First-principles data

rhombohedral RuFeSi$_{4}$ in R$\bar{3}$m, No. 166
functional: PET-OMat-S (machine-learned potential)
remark: without LO-TO splitting
highest optical phonon frequency at Γ: 345 cm^-1

rhombohedral magnesium tin nitride in R3m, No. 160, +3% uniaxial strain along [0001], other dimensions held
functional: SevenNet-0+D3(BJ) (machine-learned potential)
E(ε) − E(0): 8.721 meV/atom
uniaxial normal stress (compression negative): 6.391 GPa

rhombohedral Sn$_{5}$Bi$_{3}$ in R3m, No. 160
functional: PBE+D3
remark: doubtful: it includes the strain energy of another functional's geometry
formation energy: 0.05 eV per atom

rhombohedral PtCoSe$_{2}$ in R$\bar{3}$m, No. 166
functional: PET-OMAD-S (machine-learned potential)
remark: without LO-TO splitting
highest optical phonon frequency at Γ: 307 cm^-1

Ag2CdPb in Fm-3m, on the lattice of Li2CdPb
functional: DFT (PBEsol)
mean distance to the closest neighbouring atom: 2.917 Å
average distance from the Ag site to its 8 nearest neighbors: 2.917 Å

cubic CeZrNi$_{4}$ in F$\bar{4}$3m, No. 216, -2% biaxial strain in the (001) plane
functional: DFT (PBEsol)
crystallographic density D$_{x}$: 9.295 g/cc
mean distance to the closest neighbouring atom: 2.554 Å
shortest center-to-vertex distance in the Zr coordination polyhedron: 2.844 Å
longest Zr–neighbour distance in the first coordination sphere: 3.003 Å
strain along the (001) plane normal: 2.273 %

alpha-molybdenum(IV) telluride, -2% biaxial strain in the (0001) plane
functional: rev-vdW-DF2
E(ε) − E(0): 10.20 meV/atom
half-trace of the in-plane stress tensor (compression negative): -3.248 GPa

hexagonal AlVC$_{2}$ in P6$_{3}$mc, No. 186
functional: DFT (PBEsol)
lowest zone-center optical phonon frequency (negative if imaginary): 116.7 cm^-1

Ag2TaNbO6 in R3, +1% biaxial strain in the (11-20) plane
functional: PET-OMAD-S+D3(BJ) (machine-learned potential)
E(ε) − E(0): 1.544 meV/atom
half-trace of the in-plane stress tensor (compression negative): 2.199 GPa

rhombohedral ordered Sn$_{0.5}$Ge$_{0.25}$Si$_{0.25}$ in R3m, No. 160
functional: r2SCAN meta-GGA
cell volume per atom: 28.1 Å^3/atom

WMoSi4 in Cmmm, -3% biaxial strain in the (100) plane
functional: DFT-LDA
remark: without LO-TO splitting
highest optical phonon frequency at Γ: 499 cm^-1

WC-type molybdenum monophosphide
functional: rSCAN
computed VBM–CBM gap: 0.00 eV
measured: band gap = 0 eV (a metal, no gap)

NaCl-type lithium hydride, +3% uniaxial strain along [110]
functional: DFT-LDA
remark: without LO-TO splitting
highest optical phonon frequency at Γ: 705 cm^-1
measured: unstrained LiH (Fm-3m): highest zone-centre phonon = 590.4 cm⁻¹ (zone-centre TO phonon)

tetragonal ordered AlP$_{0.2}$As$_{0.8}$ in I$\bar{4}$, No. 82, -4.5% biaxial strain in the (001) plane
functional: DFT (PBEsol)
lowest zone-center optical phonon frequency (negative if imaginary): 105.9 cm^-1

monoclinic lanthanum lutetium oxide in C2/m, No. 12, -0.75% uniaxial strain along [010]
functional: DFT (PBE)
effective mass of electrons: 1.30 m₀

tungsten(IV) sulfide, freestanding sheet
functional: HSE06@PBE
electron affinity χ: 3.55 eV

rhombohedral CeTi in R$\bar{3}$m, No. 166, on the lattice of CeHf
functional: TPSS
density of states N(E) averaged over approximately E$_{F}$ ± 0.2 eV: 2.901 states/eV per atom
average v$_{F}$: 1.964 10⁵ m/s

HfO2 in P3221
functional: DFT (PBEsol)
lowest zone-center optical phonon frequency (negative if imaginary): 24.87 cm^-1
mean electronic dielectric constant ε$_{∞}$: 2.685
directionally averaged long-wavelength refractive index: 1.639
refractive index difference n$_{e}$ − n$_{o}$: 0.021
measured: HfO2 (phase not stated): electronic permittivity = 4 (refractive index squared), refractive index = 1.95 (infrared)

rhombohedral NiCu$_{3}$ in R$\bar{3}$m, No. 166, -0.5% biaxial strain in the (0001) plane
functional: DFT (PBE)
remark: doubtful
strain along the (0001) plane normal: 0.334 %

trigonal NbMoSe$_{3}$Te in P3m1, No. 156, +2% biaxial strain in the (0001) plane
functional: r²SCAN+D3(BJ)
E(ε) − E(0): 9.742 meV/atom
half-trace of the in-plane stress tensor (compression negative): 3.572 GPa

orthorhombic indium orthoniobate in Cmmm, No. 65, at 15 GPa
functional: DFT (PBEsol)
lattice constant a: 6.605 Å
length of lattice vector b: 6.724 Å
c: 3.090 Å
crystallographic density D$_{x}$: 6.575 g/cc
mean distance to the closest neighbouring atom: 1.963 Å
shortest distance between indium and a neighbouring atom: 2.079 Å

rhombohedral ordered InTe$_{0.5}$Se$_{0.5}$ in R3m, No. 160
functional: PET-OMat-S+D3(BJ) (machine-learned potential)
elastic tensor component C$_{44}$: 9.01 GPa
ν$_{VRH}$: 0.290

tetragonal Sr$_{2}$LaTaO$_{6}$ in P4/mmm, No. 123
functional: DFT (PBE)
cell volume per atom: 16.5 Å^3/atom

orthorhombic HfZrO$_{3}$S in Pmm2, No. 25
functional: vdW-DF-C09
remark: doubtful
hole conductivity effective mass (directional harmonic mean): 1.062 m₀